At the r2SCAN+rVV10 level, C2H10AlB5N2O10 (Pc, No. 7) shows a mean Bader basin volume (N) of 12.5 Å³, a mean Bader basin volume (H) of 4.2 Å³, a mean Bader basin volume (Al) of 3.5 Å³, a mean Bader basin volume (B) of 1.5 Å³, a mean Bader basin volume (C) of 8.1 Å³ and a mean Bader basin volume (O) of 16.5 Å³.

According to DFT-r2SCAN, TlTaV2O8 (Pnma, No. 62) has an energy of formation of -2.55 eV per atom.

According to DFT-r2SCAN, CaAu5Al (I-4m2, No. 119) (remark: elastically unstable) has an elastic constant (C11) of 70.7 GPa, an elastic constant (C12) of 170 GPa, an elastic constant (C13) of 87.2 GPa, an elastic constant (C33) of 200 GPa, an elastic constant (C44) of 12.1 GPa and an elastic constant (C66) of 28.9 GPa.

At the r2SCAN shifted to the HSE06 gap with spin–orbit coupling level, C4H20I8N2O4Sb2 (P21/c) shows a refractive index at 589 nm (along b) of 2.59, a refractive index at 589 nm (along a) of 2.62 and a refractive index at 589 nm (along c) of 2.64.

At the DFT-r2SCAN level, La2NiPd3Ga4 (P-4m2) shows an electrons per atom (filled shells, La 5d) of 2.0, a band centre from the Fermi level (filled shells, La 5d) of -2.52 eV, an electrons per atom (filled shells, La 4f) of 0.2, a band centre from the Fermi level (filled shells, La 4f) of -1.83 eV, an electrons per atom (filled shells, Ni 3d) of 8.9 and a band centre from the Fermi level (filled shells, Ni 3d) of -1.68 eV.

According to DFT-HSE06, Ag3CrF7 (Cm, No. 8) has a sizes of the largest moments within atomic spheres (Cr) of 2.40 μB, a sizes of the largest moments within atomic spheres (Ag) of 0.30 μB and a sizes of the largest moments within atomic spheres (F) of 0.22 μB.

At the DFT-r2SCAN level, ZnGa3ON3 (P1) shows a mean Bader charge (Zn) of 1.16 e, a mean Bader charge (Ga) of 1.69 e, a mean Bader charge (O) of -1.33 e and a mean Bader charge (N) of -1.64 e.

According to r2SCAN+rVV10 shifted to the HSE06 gap, C7H13Cl2N3OPt (P-1) has an onset of direct absorption at 1 per μm of 4.21 eV, a computed onset above band gap of 0.04 eV, an onset of direct absorption at 10 per μm of 4.26 eV, a direct absorption at 589 nm of 0.00 per μm and an efficiency of an ideal solar cell 0.5 μm thick by direct absorption of 0.0 %.

According to r2SCAN+U, ScInMo2O8 (P-3m1) has an electrons per atom (filled shells, Mo 4d) of 3.4, a band centre from the valence band top (filled shells, Mo 4d) of -4.51 eV, an electrons per atom (filled shells, O 2p) of 4.8 and a band centre from the valence band top (filled shells, O 2p) of -2.86 eV.

According to r2SCAN+rVV10, SnGe2Se3 (P3m1, No. 156) has an energy above hull of 63 meV/atom, a cohesive energy of 3.54 eV/atom, a density of 5.71 g/cm³ and a formation energy with spin-orbit coupling of -0.254 eV/atom.

According to r2SCAN+U, AgCuPtF6 (P4_2nm, No. 102) has a volume of 14.1 Å³ per atom.

According to DFT-r2SCAN, La2PdSi3 (P6/mmm, No. 191) has an absorption of a small sphere in water (400 to 700 nm) of 13 μm²/μm³ and an absorption of a small sphere in water (700 to 1350 nm) of 5.3 μm²/μm³.

At the DFT-r2SCAN level, FePdAu (Cmcm, No. 63) shows a volume of 15.0 Å³ per atom.

At the DFT-r2SCAN level, ScRh3Al2 (P-3m1, No. 164) shows an interband ε2 (3 eV) of 12 and an interband ε2 (5 eV) of 12.

At the DFT-r2SCAN level, HfRuGe (P-62m, No. 189) shows a mean Bader basin volume (Hf) of 13.3 Å³, a mean Bader basin volume (Ru) of 18.5 Å³ and a mean Bader basin volume (Ge) of 16.8 Å³.

At the DFT-r2SCAN level, La8ZnGa2 (C2/m, No. 12) shows an absorption of a small sphere in water (400 to 700 nm) of 14 μm²/μm³ and an absorption of a small sphere in water (700 to 1350 nm) of 3.7 μm²/μm³.

At the DFT-r2SCAN level, BaSr2CaCu (P4/mmm, No. 123) shows an energy of formation of 0.02 eV per atom.

At the DFT-r2SCAN level, MgTiIrPt (I-4m2) shows an energy of formation of -0.89 eV per atom.

At the DFT-r2SCAN level, LaAuGe2 (Cmcm) shows a volume of 22.3 Å³ per atom.

According to r2SCAN+U+rVV10, C3H4FeO5 (Pc, No. 7) has a volume of 9.9 Å³ per atom. When it is measured, the volume is 10.41 Å³/atom (296 K, diffraction).

According to DFT-r2SCAN, CaCO3 (P321, No. 150) has a gap slope with pressure of 24.8 meV/GPa, a computed gap slope with log volume of -2.00 eV, a computed least direct gap slope with log volume of -0.88 eV and a hydrostatic bulk modulus of 80.5 GPa. Experiment gives CaCO3 (R-3c) a bulk modulus of 73.3 GPa (295 K, Voigt-Reuss-Hill average of measured elastic constants).

At the DFT-r2SCAN level, Rb2KYbF6 (P2_1/c, No. 14) shows a computed least direct gap of 1.22 eV and a computed band gap with spin-orbit coupling of 0.91 eV.

According to DFT-r2SCAN, Ti2C (R-3m) has an interband ε2 (0.5 eV) of 37, an interband ε2 (0.75 eV) of 30, an interband ε2 (1 eV) of 25, an interband ε2 (1.25 eV) of 24, an interband ε2 (1.5 eV) of 26 and an interband ε2 (2 eV) of 14.

According to r2SCAN+rVV10 shifted to the HSE06 gap, K5CoO2Te (P4/mmm, No. 123) has a refractive index at long wavelengths of 1.84, an electronic permittivity of 3.38, a refractive index at 589 nm of 2.01, a birefringence at long wavelengths of 0.068, a birefringence at 589 nm of 0.235 and an onset of direct absorption at 1 per μm of 2.23 eV.